Formula & Symmetry & System & observed & Theory & Volume [Å³/atom] \\
\hline
Ga$_2$SiTe & No. 156 & (0001) biaxial strain, ε = -1% & - & LDA & 24.7 \\
IrNi$_2$RuSi$_4$ & No. 6 & 6 GPa & - & MACE-MPA-0 (machine-learned potential) & 12.8 \\
lithium niobate & No. 33 & - & LiNbO3 (R3c): volume 10.62 Å³/atom (293 K, diffraction) & SevenNet-l3i5 (machine-learned potential) & 11.4 \\
KSrI$_3$ & No. 127 & - & - & r2SCAN & 48.9 \\
Hf$_2$Nb$_2$CrN$_5$ & No. 160 & (0001) biaxial strain, ε = -4.5% & - & SevenNet-0 (machine-learned potential) & 10.8 \\
CuNi$_2$AgAl$_4$ & No. 123 & - & - & LDA & 12.6 \\
In$_3$BP$_2$As$_2$ & No. 25 & - & - & PBEsol & 22.5 \\
SiGe & No. 40 & -1% [010] uniaxial strain & - & PBEsol & 21.4 \\
copper indium oxide & No. 156 & - & CuInO2 (R-3m): volume 13.60 Å³/atom (diffraction) & SevenNet-0 (machine-learned potential) & 14.2 \\
CdZnSSe & Pmm2 & at 1 GPa & - & PET-MAD-S 1.6 (machine-learned potential) & 23.5 \\
delta-niobium nitride & - & 3 GPa & NbN (Fm-3m) at ambient pressure: volume 10.47 Å³/atom (diffraction) & PBE & 10.6 \\
GaAl5N6 & P3m1 & - & - & PET-MAD-S 1.6+D3(BJ) (machine-learned potential) & 10.5 \\